Simulation summary

Crystal, Space group, System, Method, Remark, Result, experiment
AgGaSeS, I212121, -, HSE, -, calculated band gap 1.7 eV, "AgGaSeS (alloy, I-42d): band gap 2.33 eV (nanostructure, UV-vis absorption edge extrapolation)"
Si3C2Ge, I-4m2, "B_C, 1-in-10 replacement", GGA-PBE, -, "near-Fermi-level density of states (DOS, window half-width ≈ 0.4 eV) 0.182 states/eV per atom", -
GeBrI, P3m1, "neutral I-on-Ge antisite, 27-atom cell", rev-vdW-DF2, -, mean outward NN displacement Δr around the defect 0.351 Å; greatest distance moved by any host atom 0.472 Å, -
Hf2TiMoC4(010) surface, C2/m, t_film = 4.7 Å, GGA-PBE, -, work function 3.8 eV, -
Li3Ga2(0001) surface, R-3m, t_film = 13.8 Å, r²SCAN, -, specific surface energy 2.0 J/m^2, -
ScGaN2, R-3m, "S_N, 1-in-14 replacement", SevenNet-l3i5 (machine-learned potential), -, substitutional energy 0.8 eV, -
TaNbO5(010) surface, P21/m, t_film = 7.7 Å, HSE06@PBE, -, conduction band minimum below the vacuum level 3.3 eV, -
BiSb3Te6, Pm, -, DFT-LDA, doubtful: it includes the strain energy of another functional's geometry, heat of formation -0.1 eV atom⁻¹, -
Sb3AsSe3, R3m, "Sn_As, 1-in-4 replacement", DFT-LDA, -, substitutional energy -0.3 eV, -
Zn5Se4Te(100) surface, I-4m2, t_film = 8.3 Å, DFT-LDA, doubtful: it includes the strain energy of another functional's geometry, specific surface energy 0.5 J/m^2, -
CdGeBr6, R3, "sheet, N = 2 layers", r2SCAN+D3(BJ), -, calculated minimum direct band gap 1.859 eV, -
YAl2, Fd-3m, -, MS2, doubtful, "near-Fermi-level density of states (DOS, window half-width ≈ 0.4 eV) 0.459 states/eV per atom", -
wurtzite MgSe, P63mc, -, optB88-vdW, -, calculated band gap 2.8 eV, "MgSe (zinc blende, F-43m): band gap 4.05 eV (300 K)"
CdMnCl4, -, sheet, GGA-PBEsol, -, largest atomic spin magnetic moment 4.430 Bohr magnetons, -
CdHgS2(11-20) surface, P3m1, t_film = 6.2 Å, GGA-PBEsol, -, calculated minimum direct band gap 1.675 eV, -
Mg2CdZnO4, Pmm2, "B substituting for Zn, 1 in 4", r²SCAN, -, substitutional energy 1.0 eV, -
Nb2RhGa, Pmmm, "(110) surface, 11.6 Å film", MACE-MPA-0 (machine-learned potential), -, specific surface energy 1.8 J/m^2, -
Cd4SeSTe2, Pm, -, PBEsol+D3, doubtful: it includes the strain energy of another functional's geometry, alloy formation enthalpy from the P3m1 parent compounds Cd2SeTe and Cd2STe -0.488 meV/atom, -
VTaNbC3, P3m1, "C_i×, 24-site supercell", GGA-PBEsol, -, "near-Fermi-level density of states (DOS, window half-width ≈ 0.4 eV) 0.397 states/eV per atom", -
SnSiGe2, P-4m2, "Sn_Si×, 32-site supercell", DFT-LDA, -, mean outward NN displacement Δr around the defect 0.174 Å; greatest distance moved by any host atom 0.174 Å, -
MgCdZn2O4(010) surface, Amm2, t_film = 4.0 Å, PW91, -, work function 5.6 eV, -
PaC2, I4/mmm, -, DFT-LDA, -, "near-Fermi-level density of states (DOS, window half-width ≈ 0.2 eV) 0.825 states/eV per atom; mean carrier speed at the Fermi energy 3.702 10⁵ m/s", -
Co2AgCu, P4mm, -, MACE-MPA-0 (machine-learned potential), -, volume 13 A^3/atom, -
HfTi2N3, P-3m1, -, GGA-PBE, -, heat of formation -1.7 eV atom⁻¹, -
Co3O4, I41/amd, "In_Co (6-fold site), 1-in-12 replacement", SCAN, -, largest atomic spin magnetic moment 2.574 Bohr magnetons, -
W2Mo2SSe7, P3m1, -, HSE06@PBE, -, calculated largest spacing between adjacent energy levels near the Fermi level 1.040 eV; calculated electronic gap between occupied and empty levels 1.040 eV, -
TiMo(100) surface, Cmmm, t_film = 7.9 Å, GGA-PBE, -, average nearest-neighbor distance 2.601 Å; slab thickness d between the centres of the outermost atoms 6.224 Å; minimum interatomic distance 2.551 Å, -
Hf3ZrO8, P-4m2, "V_Hf× (site 1 of 2), 48-site supercell", GGA-PBE, -, total spin moment ms of the cell 4.001 Bohr magnetons; largest atomic spin magnetic moment 0.545 Bohr magnetons, -
BaSr3Sn4O12, Pmm2, -, SevenNet-l3i5 (machine-learned potential), -, volume 14 A^3/atom, -
BiSb3Se2S4, -, sheet, GGA-PBEsol, -, calculated band gap 0.7 eV, -
In4AlP5, R3m, -, PET-OMat-S (machine-learned potential), -, minimum optical phonon frequency ω_min at the Γ point (imaginary modes negative) 40.02 cm^-1, -
CoIr, P4/mmm, -, r²SCAN, doubtful, volume 13 A^3/atom, -